Computed values

HSE06 predicts that tetragonal UIr₂Ge₂(100) surface in No. 129 (film thickness 6.2 Å) (remark: not the ground state; doubtful: it includes the strain energy of another functional's geometry) has a surface energy γ of 1.77 J m-2.

HSE06 gives the (101) surface of LaGa6 in P4/nbm (9.4 Å film) a computed band gap E_g of 0.00 eV.

rev-vdW-DF2 predicts that monoclinic Sn₆TeS₈ in No. 8 has a formation energy from the elements of -0.47 eV/atom.

HISS predicts that a germanium atom occupying a niobium lattice site in trigonal niobium diboride in No. 164 (1-in-18 replacement) has a density of states within about 0.4 eV of the Fermi energy of 0.258 states/eV per atom.

rev-vdW-DF2 gives the (110) surface of LaRhGe in I41md (4.6 Å film) a density of states within about 0.2 eV of the Fermi energy of 0.863 states/eV per atom.

PBEsol gives orthorhombic NbPd₂ in No. 71 a length of lattice vector a of 2.807 angstrom, a cell length b of 3.907 angstrom and a lattice parameter c of 8.348 angstrom.

r2SCAN+SOC gives orthorhombic CsRb₂MgBr₅ in No. 71 an electron band mass of 0.37 m_0.

HSE06 gives a sheet of PbCdSn2S4 in Pm (1 layer) (remark: doubtful) a CBM depth below vacuum of 2.69 eV.

GLLB-SC predicts that monoclinic hafnium trisulfide in No. 11 has a computed largest spacing between adjacent energy levels near the Fermi level of 2.022 eV and a computed E_LUMO − E_HOMO of 2.022 eV. In the lab, it shows an optical gap of 2.8 eV (ZrSe3 type, optical absorption).

r2SCAN predicts that a neutral scandium vacancy defect in trigonal Ba₃Sc₂WO₉ in No. 164 (simulation box of 30 atoms) has a net spin magnetisation per cell of 3 Bohr magnetons and a maximum site-projected spin moment of 0.747 Bohr magnetons.

r2SCAN predicts that orthorhombic Ti₄Ag₅Au in No. 38 has a formation energy from the elements of -0.02 eV/atom.

OFR2 predicts that tetragonal SrPd₂As₄ in No. 139 has an average volume per atom of 22.8 Å³/atom.

PBEsol gives a neutral Ni-on-Br antisite in FrNiBr3 in P63/mmc (30-atom cell) (remark: doubtful) a computed largest spacing between adjacent energy levels near the Fermi level of 0.319 eV.

DD-r2SCANH gives monoclinic yttrium sesquiselenide in No. 12 a computed largest spacing between adjacent energy levels near the Fermi level of 2.481 eV and a computed E_LUMO − E_HOMO of 2.481 eV.

r2SCAN+SOC predicts that hexagonal LaPd₂Ga(112̄0) surface in No. 194 (film thickness 11.0 Å) has a density of states within about 0.2 eV of the Fermi energy of 0.504 states/eV per atom.

r2SCAN+D4 predicts that orthorhombic K₂LiAs in No. 63 has a computed largest spacing between adjacent energy levels near the Fermi level of 1.165 eV and a computed E_LUMO − E_HOMO of 1.165 eV.

EV93 gives Hg substituting for In in CuAu-ordered CuInS2 in P-4m2 (1 in 8) a computed largest spacing between adjacent energy levels near the Fermi level of 0.540 eV and a computed E_LUMO − E_HOMO of 0.000 eV. Measurements on undoped CuInS2 (I-42d) find a band gap of 1.5 eV (optical absorption and thermoreflectance).

TM predicts that orthorhombic Pd₅Pt₇Al₄ in No. 38 has a density of states within about 0.4 eV of the Fermi energy of 0.577 states/eV per atom and an energy of mixing ΔE_mix (reference states: Pt₃Al and Pd₃Al, both in space group P4/mbm) of -5.112 meV/atom.

PET-OMat-S (machine-learned potential) predicts that a neutral copper self-interstitial in tetragonal CuCo₂Te₄ in No. 141 (28-site supercell, all Δμ = 0 relative to the elemental phases) has a formation energy E_f of 0.89 eV.

r2SCAN predicts that NbW4 in C2/m has a minimum interatomic distance of 2.728 angstrom.

optPBE-vdW gives trigonal Hf₃Ti₂W₃C₄ in No. 156 a density of states within about 0.4 eV of the Fermi energy of 0.781 states/eV per atom.

r2SCAN predicts that rhombohedral Pb₂CGe(112̄0) surface in No. 160 (film thickness 4.0 Å) has an ionization potential of 4.58 eV.

HSE06 predicts that cubic Cs₂ThI₆(111) surface in No. 225 (film thickness 13.7 Å) has a mean NN distance of 3.302 angstrom, a film thickness t from the outermost nuclear positions of 10.59 angstrom and a minimum interatomic distance of 3.049 angstrom.

PBEsol predicts that tetragonal LaMo₂Si₂C in No. 123 has a formation energy from the elements of -0.55 eV/atom.

PBEsol gives NaLi3Cu2As2 in Pm an average bond length from Na to its 15 closest atoms of 3.091 angstrom and an average bond length from Li to its 15 closest atoms of 3.075 angstrom.

HSE06 predicts that the (11-20) surface of YAu2In in P63/mmc (9.4 Å film) has a computed band gap E_g of 0.00 eV.

r2SCAN+rVV10 predicts that an iron atom occupying a vanadium lattice site in tetragonal vanadyl molybdate in No. 85 (1-in-4 replacement) has a net spin magnetisation per cell of 7 Bohr magnetons and a maximum site-projected spin moment of 3.735 Bohr magnetons.

PBEsol gives orthorhombic mercuric selenide in No. 36 a length of lattice vector a of 4.341 angstrom, a cell length b of 7.505 angstrom, a lattice parameter c of 7.088 angstrom, a theoretical density of 8.041 g/cm^3, a mean NN distance of 2.653 angstrom and an average bond length from Se to its 4 closest atoms of 2.657 angstrom. In experiments on HgSe (tiemannite, F-43m), the density is 8.266 g/cm³.

HSE06 predicts that orthorhombic CaRu₂Ga₃(110) surface in No. 63 (film thickness 12.1 Å) has a work function Φ of 3.82 eV.

r2SCAN gives a cadmium atom occupying an indium lattice site (site 2 of 2) in orthorhombic ordered In₀.₇₅Ga₀.₂₅As₀.₅Sb₀.₅ in No. 38 (1-in-12 replacement) a computed E_LUMO − E_HOMO of 0.000 eV.

vdW-DF2 gives tetragonal Sr₃Ga₂O₆ in No. 139 (remark: doubtful: it includes the strain energy of another functional's geometry) a formation energy from the elements of -2.66 eV/atom.

r2SCANh gives Lu substituting for Y in fergusonite YNbO4 in C2/c (1 in 4) a computed largest spacing between adjacent energy levels near the Fermi level of 4.965 eV and a computed E_LUMO − E_HOMO of 4.965 eV. When undoped YNbO4 (C2/c) is measured, the band gap is 4.1 eV.